Simulation summary

We ran DFT-r2SCAN on SrNb5Se8 [C2/m] and found that its shear modulus is 45.6 GPa, its elastic modulus is 116 GPa, its Poisson ratio (ν) is 0.27, its density ρ is 6.68 g cm⁻³, its modulus of hydrostatic compression is 84.0 GPa and its universal anisotropy index A^U is 0.43.
We ran DFT-r2SCAN on K₂B₂S₇ [C2/c] and found that its shear modulus is 10.6 GPa, its elastic modulus is 27.1 GPa, its Poisson ratio (ν) is 0.28, its density ρ is 2.13 g cm⁻³, its modulus of hydrostatic compression is 17.6 GPa and its universal anisotropy index A^U is 2.5.
When Sr₃In₂Ge [Cmcm] is calculated with DFT-r2SCAN, the shear modulus is 23.1 GPa, the elastic modulus is 56.1 GPa, the Poisson ratio (ν) is 0.22, the density ρ is 4.64 g cm⁻³, the modulus of hydrostatic compression is 32.8 GPa and the universal anisotropy index A^U is 0.31.
When Fe₃Ir [Pmmn] is calculated with DFT-r2SCAN, the shear modulus is 71.6 GPa, the elastic modulus is 190 GPa, the Poisson ratio (ν) is 0.33, the density ρ is 11.9 g cm⁻³, the modulus of hydrostatic compression is 186 GPa and the universal anisotropy index A^U is 2.1.
We ran DFT-r2SCAN on Ce₂RhIn₈ [P4/mmm] and found that its shear modulus is 41.0 GPa, its elastic modulus is 102 GPa, its Poisson ratio (ν) is 0.24, its density ρ is 8.02 g cm⁻³, its modulus of hydrostatic compression is 66.4 GPa and its universal anisotropy index A^U is 0.01. Measurements on Ce2RhIn8 (P4/mmm) find a bulk modulus of 71.4 GPa (tetragonal Ho2CoGa8 type, powder, 295 K, high-pressure x-ray diffraction).
When CuGaRhS4 [P4122] is calculated with DFT-r2SCAN, the shear modulus is 34.4 GPa, the elastic modulus is 92.8 GPa, the Poisson ratio (ν) is 0.35, the density ρ is 4.98 g cm⁻³, the modulus of hydrostatic compression is 103 GPa and the universal anisotropy index A^U is 0.01.
When PtSnSe₄ [C2/m] is calculated with r²SCAN+rVV10, the shear modulus is 26.1 GPa, the elastic modulus is 65.0 GPa, the Poisson ratio (ν) is 0.25, the density ρ is 7.33 g cm⁻³, the modulus of hydrostatic compression is 34.2 GPa and the universal anisotropy index A^U is 3.0.
We ran r²SCAN+rVV10 on PtAsSe4 [C2/m] and found that its shear modulus is 19.9 GPa, its elastic modulus is 50.2 GPa, its Poisson ratio (ν) is 0.26, its density ρ is 7.31 g cm⁻³, its modulus of hydrostatic compression is 19.7 GPa and its universal anisotropy index A^U is 6.2.